{"compound": "PbSnAlNaO6", "space_group": "R3", "method": "LDA", "volume [Å³/atom]": 11.5}
{"compound": "Co6Nb4Ta3", "space_group": "R-3m", "system": "+1.5% biaxial strain in the (0001) plane", "method": "MACE-MPA-0 (machine-learned potential)", "volume [Å³/atom]": 14.6}
{"compound": "WSiC2", "space_group": "R3m", "system": "+1.6% uniaxial strain along [1-100]", "method": "PBEsol", "volume [Å³/atom]": 11.6}
{"compound": "RuTaN", "space_group": "P4/nmm", "method": "PBEsol", "volume [Å³/atom]": 11.8}
{"compound": "high-pressure clinoenstatite (MgSiO3)", "space_group": "C2/c", "method": "HSE06", "volume [Å³/atom]": 10.1, "expt.": "MgSiO3 (Pbca): volume 10.39 Å³/atom (diffraction)"}
{"compound": "CrNi3", "space_group": "Pmmm", "method": "TM", "remark": "doubtful", "volume [Å³/atom]": 10.5}
{"compound": "PdNiY2As2", "space_group": "Pmc21", "system": "+0.8% uniaxial strain along [010]", "method": "PBEsol", "volume [Å³/atom]": 18.6}
{"compound": "Zn3Ni2Ta2", "space_group": "C2/m", "method": "PBEsol", "volume [Å³/atom]": 13.7}